1. CuSi2O5 (space group Imm2): r2SCAN+rVV10 calculated bandgap 2.09 eV
2. NaReO₄ (space group Cmcm, #63): hybrid DFT (HSE06) calculated bandgap 5.78 eV
3. Ca₂C₃ (space group I4/mmm, #139): hybrid DFT (HSE06) calculated bandgap 0.87 eV
4. LuMoN₃ (space group R3c, #161): r2SCAN+rVV10 calculated bandgap 1.54 eV
5. Lu5Tl3 (space group P63/mcm): DFT (r2SCAN) calculated bandgap 0.00 eV
6. MnFeN₂ (space group P-4m2, #115): DFT (r2SCAN) calculated bandgap 0.00 eV
7. BeB2S4 (space group I-4): DD-RSH-CAM calculated bandgap 3.55 eV
8. Na₂(N₃)F (space group C2/c, #15): DFT (r2SCAN) calculated bandgap 4.68 eV
9. Li₂SiTeO₆ (space group C2, #5): hybrid DFT (HSE06) calculated bandgap 5.40 eV
10. ReSeS (space group F-43m, #216): DD-r2SCANH with spin-orbit coupling calculated bandgap 0.95 eV; vs observed: ReSeS (alloy, P-1): optical gap = 1.39 eV (exciton peak in optical absorption)
11. ordered AgIn₀.₅Ga₀.₅S₂ (space group I-4, #82): r2SCAN+rVV10 calculated bandgap 1.15 eV
12. YNbO₄ (space group I4₁/amd, #141): hybrid DFT (HSE06) calculated bandgap 5.69 eV; vs observed: YNbO4 (monoclinic fergusonite, C2/c): band gap = 4.55 eV (powder, UV-vis diffuse reflectance)
13. CsCu2I3 (space group Cmcm): DFT (r2SCAN) calculated bandgap 2.36 eV
14. Ge₂Te₃ (space group F222, #22): hybrid DFT (HSE06) calculated bandgap 1.49 eV
15. CsAl₂Cl₇ (space group C2, #5): hybrid DFT (HSE06) calculated bandgap 6.74 eV
16. Be2NF (space group R-3m): hybrid DFT (HSE06) calculated bandgap 6.37 eV